DFT results

DFT (PBE) predicts that Ag2InSn (Cmmm) (+2% biaxial strain in the (010) plane) has a volume per atom of 21.9 Å3/atom.
DFT (r2SCAN) predicts that HfZrTi2N4 (Cmmm) (+3% biaxial strain in the (001) plane) has a volume per atom of 11.3 Å3/atom.
AM05 gives Be12Pt (I4/mmm) (+2.25% uniaxial strain along [001]) a volume per atom of 8.5 Å3/atom.
DFT (PBE) predicts that GeHf2O6 (C2) (+3.6% isotropic strain within the (100) plane) has a volume per atom of 22.5 Å3/atom.
In the lab, unstrained CuS (P63/mmc) shows a volume of 16.82 Å³/atom (55 K, diffraction). DFT (r2SCAN) predicts that CuS (P42/mmc) (uniaxial [110] strain of -1.5%) has a volume per atom of 17.8 Å3/atom.
rVV10 gives HfNbN2 (P4/mmm) a volume per atom of 11.5 Å3/atom.
DFT (PBE) gives SnPb2S3 (I4/mmm) a volume per atom of 26.4 Å3/atom.
PBE+U predicts that FeCrVO6 (P42nm) has a volume per atom of 10.2 Å3/atom.
As measured, unstrained MnTe (P63/mmc) has a volume of 25.70 Å³/atom (300 K, diffraction). DFT (PBE) gives α-MnTe (uniaxial [1-100] strain of -0.5%) a volume per atom of 23.1 Å3/atom.
In the lab, Nb (Im-3m) shows a volume of 17.98 Å³/atom (diffraction). PET-OMAD-S (machine-learned potential) gives hcp Nb (P63/mmc) a volume per atom of 18.0 Å3/atom.
In experiments on CuGaO2 (R-3m), the volume is 11.32 Å³/atom (diffraction). DFT (PBEsol) gives 2H delafossite CuGaO2 a volume per atom of 10.9 Å3/atom.
When Au (Fm-3m) is measured, the volume is 16.88 Å³/atom (293 K, diffraction). AM05 predicts that Au (Im-3m) has a volume per atom of 17.0 Å3/atom.
PET-MAD-S 1.6 (machine-learned potential) gives ordered In0.5Al0.25Ga0.25As0.75Sb0.25 (Pmm2) a volume per atom of 27.0 Å3/atom.
PET-OMat-S (machine-learned potential) predicts that Fe3NiB2 (Fmm2) (-1% isotropic strain within the (001) plane) has a volume per atom of 8.9 Å3/atom.
DFT (PBEsol) predicts that MoPb2 (P6222) has a volume per atom of 21.5 Å3/atom.
When AgCl (Fm-3m) is measured, the volume is 21.33 Å³/atom (diffraction). SevenNet-0 (machine-learned potential) predicts that rock-salt AgCl (Fm-3m) has a volume per atom of 22.2 Å3/atom.
PET-OMat-S+D3(BJ) (machine-learned potential) predicts that GaAlN2 (P3m1) (+1% uniaxial strain along [0001]) has a volume per atom of 11.0 Å3/atom.
DFT (r2SCAN) predicts that YLaCl6 (P-6) has a volume per atom of 25.3 Å3/atom.
DFT (PBEsol) predicts that double perovskite Cs2AgAsBr6 has a volume per atom of 31.5 Å3/atom.
DFT (LDA) gives PdAu2Sn2Sb (P-4m2) a volume per atom of 22.2 Å3/atom.
DFT (r2SCAN) predicts that Ca6Bi3Br2Cl (P31m) has a volume per atom of 36.7 Å3/atom.
DFT (r2SCAN) gives stannite-type CuZn2GaSe4 a volume per atom of 22.3 Å3/atom.
In experiments on Pt2Si (I4/mmm) at ambient pressure, the volume is 15.49 Å³/atom (diffraction). DFT (PBEsol) gives Pt2Si (P63/mmc) (at a pressure of 16 GPa) a volume per atom of 13.6 Å3/atom.
PBE+D3(BJ) gives NbW3S7Se (P3m1) a volume per atom of 18.0 Å3/atom.